When half-Heusler HfNiSn (space group F-43m) (-4.5% uniaxial strain along [111], other dimensions held) is calculated with DFT (PBE) (remark: without LO-TO splitting), the top zone-centre optical mode is 256 cm-1.
We ran RPBE on wurtzite BP (space group #186) (+3% uniaxial strain along [11-20]) (remark: without LO-TO splitting) and found that its top zone-centre optical mode is 795 cm-1. When unstrained BP (zinc blende, F-43m) is measured, the highest zone-centre phonon is 794 cm⁻¹ (300 K, Raman scattering).
When SrBiO2I (space group Cmcm) is calculated with DFT (PBEsol) (remark: without LO-TO splitting), the top zone-centre optical mode is 522 cm-1.
We ran DFT (r2SCAN) on cubic ordered CuI0.25Cl0.75 (space group #215) (remark: without LO-TO splitting) and found that its top zone-centre optical mode is 222 cm-1.
We ran MEAM (force field) on rhombohedral NiCu4 (space group #166) (remark: without LO-TO splitting) and found that its top zone-centre optical mode is 250 cm-1.
When orthorhombic NiSi (space group #59) (at 4 GPa) is calculated with MACE-MPA-0 (machine-learned potential) (remark: doubtful: it relaxed to a cell whose proportions differ from the given one's by over 8%; without LO-TO splitting), the top zone-centre optical mode is 356 cm-1. As measured, NiSi (Pnma) has a highest zone-centre phonon of 398 cm⁻¹ (film, Raman scattering at room temperature).
When orthorhombic PbBr2 (space group #64) (-0.5% biaxial strain in the (001) plane) is calculated with rev-vdW-DF2 (remark: without LO-TO splitting), the top zone-centre optical mode is 146 cm-1.
When Cu3PAs (space group P-6m2) is calculated with PET-OMAD-S (machine-learned potential) (remark: without LO-TO splitting), the top zone-centre optical mode is 426 cm-1.